| crystal | symmetry | system | functional | remark | result | measured |
|---|---|---|---|---|---|---|
| MgZn3O4 | P-43m | -1.5% uniaxial strain along [001] | DFT (r2SCAN) | - | theoretical E$_{gap}$ 1.79 eV | MgZn3O4 (alloy, P63mc): band gap = 3.83 eV (film, optical absorption) |
| PdIn | Pm$\bar{3}$m, No. 221 | (111)-plane biaxial strain: +1% | DFT-PBEsol | - | min. optical phonon freq. at Γ (imag. as negative) 135.0 1/cm | - |
| TiNb$_5$Al$_2$C$_4$ | P3m1, No. 156 | - | r²SCAN+rVV10 | - | theoretical E$_{gap}$ 0.00 eV | - |
| PdTeSe | P3m1 | - | DFT (r2SCAN) | - | e-ph resistivity at room temperature (I ∥ ab) 24.88 μΩ·cm; phonon-limited electrical resistivity ρ$_c$ at room temperature 29.92 μΩ·cm; electron-phonon coupling strength λ 0.485; electronic MFP λ$_e$ (T = 300 K) 6.428 nm | - |
| ZnBe$_4$SSe$_4$ | I$\bar{4}$m2, No. 119 | - | DFT (r2SCAN) | without LO-TO splitting | highest Γ-point phonon frequency 598 1/cm | - |
| NbRu$_2$Pt | P4/mmm, No. 123 | - | LAK | - | E$_f$ -0.44 eV atom⁻¹ | - |
| tin sesquisulfide | R$\bar{3}$m, No. 166 | - | hybrid DFT (HSE06) | - | mean density of states in a window of roughly ±0.2 eV centred on E$_F$ 0.199 states/eV per atom | - |
| L21 GdPd$_2$In | - | (001)-plane biaxial strain: +2% | PET-OMat-S (machine-learned potential) | without LO-TO splitting | highest Γ-point phonon frequency 135 1/cm | - |